First-principles data

Within DFT-HSE06, Bi(Ge) in GeSY [I4/mmm] (1 out of 10) is found to have a density of electronic states g(E) within roughly 0.4 eV on either side of the Fermi level of 0.270 states/eV per atom.
a (100)-oriented AtBaH surface [P4/nmm] (11.8 Å thin film) was studied in DFT-HSE06, where its theoretical VBM–CBM gap equals 3.6 eV.
Within HISS, the (111) surface plane of scandium indium nitride (Sc6In2N) [Fm-3m] (15.4 Å thin film) is found to have an E_vac − EF of 4.0 eV.
Within DFT-PBEsol, the (11-20) surface plane of barium platinum silicide (Ba2PtSi) [R3m] (8.6 Å thin film) is found to have a surface energy σ of 0.6 J/m^2.
a (100)-oriented intermetallic Pd4Au3Sn surface [I4/mmm] (4.2 Å thin film) was studied in HSE12s, where its theoretical VBM–CBM gap equals 0.0 eV.
P(C) in CHfNZr [I-4m2] (1 out of 8) was studied in DFT-PBEsol, where its density of electronic states g(E) within roughly 0.4 eV on either side of the Fermi level equals 0.254 states/eV per atom.
Ru3WNi2Cu2Al8 [Fmmm] was studied in DFT-HSE06 (remark: doubtful: it includes the strain energy of another functional's geometry), where its alloy formation enthalpy from the Pmmm parent compounds Ru2NiCuAl4 and W2NiCuAl4 equals 90.11 meV/atom.
Within PET-OMat-S (machine-learned potential), the (0001) surface plane of scandium iron germanide (ScFe6Ge4) [R-3m] (6.5 Å thin film) (remark: not the ground state) is found to have a surface energy σ of 1.3 J/m^2.
cubic cadmium sulphide [F-43m] was studied in PBEsol0, where its V/N equals 25 Å³/atom. In the lab, it shows a volume of 24.81 Å³/atom (diffraction).
Within DFT-PBEsol, C3N6Sc2 [R32] is found to have a ⟨ε∞⟩ of 4.774, an orientationally averaged refractive index in the long-wavelength limit of 2.185 and a signed birefringence (nε − nω) of 0.854.
Within MACE-MPA-0 (machine-learned potential), a (10-10)-oriented intermetallic Ti2Cu3Al surface [P6_3/mmc] (12.8 Å thin film) is found to have a surface energy σ of 1.7 J/m^2.
Within vdW-DF3-opt1, intermetallic Pt2Al3 [P-3m1] is found to have a density of electronic states g(E) within roughly 0.4 eV on either side of the Fermi level of 0.191 states/eV per atom.